- Hf₂Zr₃TaCu₂ (I4mm, no. 107): PBEsol bulk modulus 127 GPa
- CaMgTe₂ (R3̄m, no. 166): LDA elastic constant C13 31.89 GPa, elastic constant C33 81.70 GPa, elastic constant C44 33.87 GPa, Poisson's ratio (Hill average) 0.247, longitudinal speed of sound in a polycrystal 4.297 km/s, transverse speed of sound in a polycrystal 2.489 km/s
- beta-NaFeO2-type magnesium silicon nitride: HISS theoretical band gap 6.49 eV; vs measured: band gap 5.6 eV (wurtzite-type superstructure, orthorhombic, powder, X-ray absorption and emission spectroscopy)
- Au₂Cu₃ (I4/mmm, no. 139): r2SCAN theoretical band gap 0.00 eV